crystal; space group; system; measured; method; result
La2Be2O5; C2/c; -; -; r²SCAN; formation enthalpy -3.36 eV atom⁻¹
C15 Mo2Zr; -; -; density = 8605 kg/m³ (C15 Laves, polycrystal, X-ray density); r²SCAN; "volumetric mass density 8.58 g cm⁻³; decomposition energy (negative if stable) -106 meV atom⁻¹; cohesive energy 5.78 eV atom⁻¹; DOS at EF 0.50 per eV per atom"
rhombohedral yttrium indium selenide (YInSe2); R-3m; -; -; r2SCAN+rVV10; B0 43 GPa
ilmenite-type TaLiO3; -; -; TaLiO3 (R3c): density = 7450 kg/m³ (single crystal, trigonal 3m); r²SCAN; "volumetric mass density 7.01 g cm⁻³; decomposition energy (negative if stable) 53 meV atom⁻¹; cohesive energy 6.50 eV atom⁻¹"
cubic In2Ge2O6F; Fd-3m; -; -; r2SCAN+rVV10; "polarization-dependent reflectance difference (633 nm) 0 points; average interband ε2 from 800 to 2500 nm 2.2; volume-normalized absorption cross-section of a small spherical particle in water, averaged over λ = 700–1350 nm 13.7 μm² per μm³; volume-normalized absorption cross-section of a small spherical particle in water, averaged over λ = 400–700 nm 2.8 μm² per μm³"
tetragonal SbOCl; I41/a; -; SbOCl (P21/c): density = 4.31 g/cm³; r2SCAN+rVV10; "volumetric mass density 3.07 g cm⁻³; decomposition energy (negative if stable) 104 meV atom⁻¹; cohesive energy 3.55 eV atom⁻¹"
orthorhombic lithium bismuth oxide (LiBiO2); Iba2; (1 0 0) face; -; r²SCAN; ionisation energy 5.36 eV
NiRh2O4; Imma; -; -; r2SCAN+U; "shear elastic modulus 51 GPa; elastic modulus 142 GPa"
half-Heusler SnAuLu; -; -; -; r²SCAN; magnetic moment per atom 0.00 μB per atom
hexagonal MgTeS3; P63; -; -; r2SCAN, of the electrons alone, at long wavelengths; "n_max − n_min 0.357; refractive index (RI) 2.607"
rhombohedral lanthanum protactinium oxide (LaPaO4); R-3m; temperature: 300; -; r²SCAN; κph ∥ c (300 K, BTE, r2SCAN) 9.69 W/m·K
cinnabar (HgS); -; -; band gap = 2.0 eV (α (cinnabar, hexagonal)); HSE06; computed electronic band gap 2.21 eV
tetragonal copper manganese sulfide (CuMnS2); I-42d; (1 0 0) face; -; r²SCAN; surface energy γ 0.71 J/m2
CdZnSe2; P-4m2; -; CdZnSe2 (alloy, F-43m): band gap = 2.1 eV (experimental value quoted from Adachi's 2009 compilation); HSE06; computed electronic band gap 1.77 eV
cubic RbAsCl6; F-43m; -; -; r2SCAN+rVV10; volume per atom 28.9 Å³/atom
rhombohedral InAgSr2AsPH2; R3m; -; -; r²SCAN; magnetic moment per atom 0.00 μB per atom